Calculated properties

r²SCAN gives a (100) slab of ordered PdGe₀.₅Si₀.₅ in P2₁ (14.8 Å thick) a WF of 4.64 eV.

PET-MAD-S 1.6+D3(BJ) (machine-learned potential) gives cubic indium(III) nitride an E_form of -0.15 eV atom⁻¹. When InN (P63mc) is measured, the formation enthalpy is -17 kJ/mol.

PBEsol gives cadmium germanium nitride (CdGeN₂) in P3m1 a K0 of 129 GPa.

PBE+D3(BJ) gives a two-dimensional structure of CeLaTe₆ in Amm2 (layer count 1) (remark: doubtful) a cleaving energy of 0.53 J/m^2.

LDA gives MnSb₂Se₄ in P1̄ (remark: not the ground state) a density of electronic states g(E) within roughly 0.4 eV on either side of the Fermi level of 0.106 states/eV per atom and a largest local spin magnetic moment μ_spin of 4.607 μ_B.

PBEsol gives a (100) slab of D022 titanium trialuminide (5.7 Å thick) an average nearest-neighbor distance ⟨dNN⟩ of 2.707 Å, a slab thickness between the outermost nuclei of 3.889 Å and a shortest interatomic contact of 2.666 Å.

PBEsol predicts that a Pb dopant on a Sr site in tausonite (strontium titanium oxide) (on 1 of 7 sublattice sites) has an a of 3.897 Å, a mean distance between the dopant and its 12 nearest neighbours of 2.777 Å and a change in cell volume per atom of 0.309 %.

PBEsol predicts that Al₃BGaIn₄N₁₂Sc₃ in P3 has an a of 5.727 Å and a cell length c of 10.57 Å.

SCAN predicts that a (001) slab of cesium monosilicide (CsSi) in Cmcm (7.8 Å thick) has an E_vac − E_VBM of 2.32 eV.

rev-vdW-DF2 gives a two-dimensional structure of ordered Ge₀.₅Sn₀.₅S₀.₅Te₀.₅ in Amm2 (layer count 1) an average nearest-neighbor distance ⟨dNN⟩ of 2.649 Å, a height difference Δz between the highest and lowest atoms of 2.916 Å and an a of 4.192 Å.

r²SCAN predicts that ordered Ge₀.₅Si₀.₅O₂ in C2 has an E_form of -2.41 eV atom⁻¹.

PBE gives ordered Cs₀.₅Rb₀.₅Cl in P4/mmm ((001) biaxial strain, ε∥ = +2%) an a of 4.185 Å and a cell length c of 8.152 Å.

PBEsol gives the (11-20) surface of TaNbN2 in P-6m2 (8.9 Å film) an average nearest-neighbor distance ⟨dNN⟩ of 2.102 Å, a slab thickness between the outermost nuclei of 7.339 Å and a shortest interatomic contact of 2.001 Å.

r²SCAN predicts that a Ga dopant on a Hg site in ordered Cd₀.₅Hg₀.₅Te in R3m (on 1 of 7 sublattice sites) (remark: doubtful) has a substitutional energy of 0.01 eV.

r2SCAN+rVV10 gives a sheet of SnPtS2Se2 in P2/m (1 layer) a harmonic mean of the directional hole effective masses of 0.513 m0.

optB88-vdW predicts that SnGeSe2 in P21/m (remark: doubtful: it includes the strain energy of another functional's geometry) has an E_form of -0.35 eV atom⁻¹.

PBEsol predicts that a neutral I-site vacancy (next to 1 Hf) in ordered Cs₂Hf₀.₅Zr₀.₅I₆ in R3̄m (36-atom host supercell) has an avg. 1NN radial relaxation around the defect (+ outward, − inward) of 0.363 Å and a largest atomic shift in the host crystal of 0.440 Å.

PET-OMAD-S (machine-learned potential) predicts that a neutral interstitial H atom in GaMg₁₄Mo in Amm2 (32-atom supercell, referenced to the pure elements) has a formation energy E_f of -0.46 eV.

vdW-DF-cx gives α-lithium gallium oxide a volume per atom of 9.2 A^3/atom. When LiGaO2 (Pna21) is measured, the volume is 10.75 Å³/atom (diffraction).

AM05 predicts that Ru substituting for Mo in a sheet of WMoO4 (1 in 6) has an electron affinity of 5.83 eV.

PET-OMat-S+D3(BJ) (machine-learned potential) predicts that AlSbSe₃ in P3m1 has an E_form of -0.47 eV atom⁻¹.

r2SCAN+D4 gives Cd3HgS4 in Cm an electron effective mass m* of 0.12 m0.

MACE-MPA-0 (machine-learned potential) gives a Bi dopant on a Ta site in TaTe₄W in P6̄m2 (on 1 of 4 sublattice sites) (remark: doubtful: it includes the strain energy of another functional's geometry) a substitutional energy of 2.34 eV.

WC predicts that a neutral B-on-P antisite in B2NP in R3m (52-atom cell) (remark: doubtful) has a M_tot per cell of 0.015 μ_B.

r²SCAN gives a (100) slab of CuTi in Pnma (10.4 Å thick) a WF of 3.43 eV.

PBEsol predicts that a (001) slab of hafnium oxysulfide (HfOS) in P2₁3 (5.6 Å thick) has a calculated VBM–CBM gap of 2.62 eV.

r²SCAN predicts that a neutral O-site vacancy (3-fold site) in NaO₂Ti in R3m (28-atom host supercell) has an avg. 1NN radial relaxation around the defect (+ outward, − inward) of -0.051 Å and a largest atomic shift in the host crystal of 0.055 Å.

rev-vdW-DF2 predicts that Al₇S₂Se₆Sn in P3m1 (near configuration) (remark: doubtful: it includes the strain energy of another functional's geometry) has a pair interaction energy (negative = attractive) of -0.094 eV.

PBE+D3(BJ) predicts that MoSTe in R3m has a calculated minimum direct band gap of 1.514 eV.

r²SCAN gives a Cd dopant on an Ag site in alpha′-Ag₃In (on 1 of 24 sublattice sites) (remark: doubtful) a substitutional energy of 0.01 eV.

HSE06@PBE predicts that a (010) slab of GeN₄Si₂ in P2₁/m (7.4 Å thick) has an E_vac − E_VBM of 6.65 eV.

r2SCAN+rVV10 predicts that a S dopant on a N site (site 1 of 2) in beta-trisilicon tetranitride (on 1 of 24 sublattice sites) has a substitutional energy of 6.10 eV.